Computed values

Formula & Space group & Method & Remark & Volume [Å³/atom] & measured \\
\hline
Na$_2$AgCuI$_4$ & P$\bar{4}$2m, No. 111 & DFT (PBE) & - & 38.2 & - \\
AlGaP$_2$ & Cm, No. 8 & revPBE+D3(BJ) & - & 19.9 & - \\
Sr$_4$MoWCr$_2$O$_{12}$ & I4/mmm, No. 139 & DFT (LDA) & not the ground state & 11.5 & - \\
BiInTe3 & C2/m & PBE+D3(BJ) & - & 32.1 & - \\
Ga$_2$AsSb & P3m1, No. 156 & MACE-MPA-0 (machine-learned potential) & - & 26.9 & - \\
L12 AuCu$_3$ & Pm$\bar{3}$m, No. 221 & DFT (PBEsol) & - & 12.8 & volume 13.08 Å³/atom (diffraction) \\
Sr2PbO4-type Cd$_2$SnO$_4$ & - & PBE+D3 & - & 13.1 & volume 12.51 Å³/atom (diffraction) \\
Si$_6$C$_3$SnGe$_2$ & Cm, No. 8 & PET-OMat-S (machine-learned potential) & - & 16.7 & - \\
ScBi$_2$SbTe$_6$ & Cm, No. 8 & PBE+D3(BJ) & - & 31.9 & - \\
ThRhAl & P$\bar{6}$2m, No. 189 & DFT (PBEsol) & - & 20.0 & - \\
Mg$_3$ZnCdO$_5$ & P2/m, No. 10 & DFT (PBE) & - & 10.5 & - \\
MnCoNi$_6$ & P4/mmm, No. 123 & PET-OMat-S (machine-learned potential) & - & 11.1 & - \\
Li2TaNbO6 & R-3 & SevenNet-l3i5 (machine-learned potential) & - & 11.0 & - \\
Zn$_5$SSe$_3$Te & Imm2, No. 44 & DFT (PBEsol) & - & 22.7 & - \\
Ba$_4$BiP & Cmcm, No. 63 & rev-vdW-DF2 & - & 41.7 & - \\
Al$_2$InGa$_3$As$_6$ & Cm, No. 8 & DFT (r2SCAN) & - & 23.7 & - \\